Computed values

Tl₂MgSiSe₄ (I4̄2m), bismuth replacing selenium (Bi_Se), substituted fraction x = 1/16 by DSH (remark: doubtful) → calculated maximum gap around the Fermi energy 0.705 eV, calculated occupied-unoccupied gap 0.705 eV
Ga₈TeSe₅S₂ (P3m1), neutral selenium-site vacancy (V_Se) (site 1 of 5), supercell size: 48 atoms by HSE06+D3(BJ) → calculated maximum gap around the Fermi energy 0.676 eV, calculated occupied-unoccupied gap 0.676 eV
ZrHfSSe₃ (P3̄m1) by DD-PBE0 → calculated maximum gap around the Fermi energy 0.806 eV, calculated occupied-unoccupied gap 0.806 eV
Zn₆S₃Se₂Te (P3m1), neutral sulfur-site vacancy (V_S) (site 3 of 3), supercell size: 36 atoms by r2SCAN meta-GGA → calculated maximum gap around the Fermi energy 0.577 eV, calculated occupied-unoccupied gap 0.577 eV
Cd₇S₅Se₂ (I4̄m2) by HSE06 hybrid DFT → calculated maximum gap around the Fermi energy 1.836 eV, calculated occupied-unoccupied gap 1.836 eV
Al₂Ga₆As₇Sb (Pmm2), neutral arsenic-site vacancy (V_As) (site 2 of 4), supercell size: 32 atoms by HSE06 hybrid DFT → calculated maximum gap around the Fermi energy 0.609 eV, calculated occupied-unoccupied gap 0.000 eV
monocalcium aluminate (P2₁/m), tantalum replacing calcium (Ta_Ca), substituted fraction x = 1/4 by GGA-PBEsol → calculated maximum gap around the Fermi energy 3.728 eV, calculated occupied-unoccupied gap 0.078 eV
chalcopyrite ZnSnP2 (I-42d) by GW (G0W0@r2SCAN) → calculated maximum gap around the Fermi energy 1.497 eV, calculated occupied-unoccupied gap 1.497 eV [measured: band gap 1.66 eV]
Al₂B₂P₃Sb (R3m) by GGA-PBEsol → calculated maximum gap around the Fermi energy 0.489 eV, calculated occupied-unoccupied gap 0.489 eV
MoO2Cl2, N substituting for O (site 2 of 2) in a sheet, 1 in 8 by HSE06 hybrid DFT → calculated maximum gap around the Fermi energy 2.010 eV, calculated occupied-unoccupied gap 1.410 eV, net spin magnetization integrated over the cell 1 Bohr magnetons, largest local spin magnetic moment μ_spin 0.415 Bohr magnetons
Al₄P₃As (Amm2) by r2SCAN+D4 → calculated maximum gap around the Fermi energy 1.699 eV, calculated occupied-unoccupied gap 1.699 eV
HfCuTlSe₃ (Cmcm) by HSE06 hybrid DFT → calculated maximum gap around the Fermi energy 1.262 eV, calculated occupied-unoccupied gap 1.262 eV
Ga₃InP₂Sb₂ (C2), tin replacing indium (Sn_In), substituted fraction x = 1/4 by HSE06 hybrid DFT → calculated maximum gap around the Fermi energy 0.950 eV, calculated occupied-unoccupied gap 0.000 eV
mcbirneyite (copper(II) orthovanadate), molybdenum replacing vanadium (Mo_V), substituted fraction x = 1/4 by PBEsol0 (remark: doubtful) → calculated maximum gap around the Fermi energy 1.142 eV [measured: undoped Cu3V2O8 (P-1): band gap 2.18 eV (powder, diffuse reflectance)]
SnSi₁₁ (C222) by HLE16 → calculated maximum gap around the Fermi energy 1.271 eV, calculated occupied-unoccupied gap 1.271 eV
Al₇GaP₈ (P4̄2m), neutral phosphorus-site vacancy (V_P) (next to 3 Al and 1 Ga), supercell size: 64 atoms by HSE06 hybrid DFT → calculated maximum gap around the Fermi energy 1.412 eV, calculated occupied-unoccupied gap 0.620 eV, net spin magnetization integrated over the cell 1 Bohr magnetons, largest local spin magnetic moment μ_spin 0.196 Bohr magnetons
strontium orthostannate (P4₂/ncm) by HSE06 hybrid DFT → calculated maximum gap around the Fermi energy 4.586 eV, calculated occupied-unoccupied gap 4.586 eV [measured: Sr2SnO4 (Cmce): optical gap 4.6 eV (roughly, at an unstated temperature, by optical absorption)]
Zn₂HgS₃ (R3) by HSE06 hybrid DFT → calculated maximum gap around the Fermi energy 2.027 eV, calculated occupied-unoccupied gap 2.027 eV
SrGeF6 (R-3) by DD-r2SCANH → calculated maximum gap around the Fermi energy 13.21 eV, calculated occupied-unoccupied gap 13.21 eV
Zn₆SSe₂Te₃ (Pm), neutral selenium self-interstitial (Seᵢ), supercell size: 24 atoms by HSE06@PBE → calculated maximum gap around the Fermi energy 2.032 eV, calculated occupied-unoccupied gap 2.032 eV
chalcopyrite magnesium silicon phosphide (I4̄2d), titanium replacing silicon (Ti_Si), substituted fraction x = 1/8 by HSE06 hybrid DFT → calculated maximum gap around the Fermi energy 2.119 eV, calculated occupied-unoccupied gap 2.119 eV [measured: undoped MgSiP2 (chalcopyrite, I-42d): band gap 2.34 eV (UV-vis-NIR transmittance)]
vacancy-ordered double perovskite rubidium hexabromotitanate(IV), indium replacing titanium (In_Ti), substituted fraction x = 1/4 by DD-RSH-CAM → calculated maximum gap around the Fermi energy 2.885 eV, largest local spin magnetic moment μ_spin 0.088 Bohr magnetons
monoclinic indium vanadate (C2/m), niobium replacing indium (Nb_In) (site 2 of 2), substituted fraction x = 1/4 by DSH (remark: doubtful) → calculated maximum gap around the Fermi energy 3.728 eV
Na₄Ag₂SbBi (Amm2), neutral antisite bismuth on the sodium sublattice (Bi_Na) (site 2 of 2), supercell size: 32 atoms by RS-DDH → calculated maximum gap around the Fermi energy 0.516 eV, calculated occupied-unoccupied gap 0.516 eV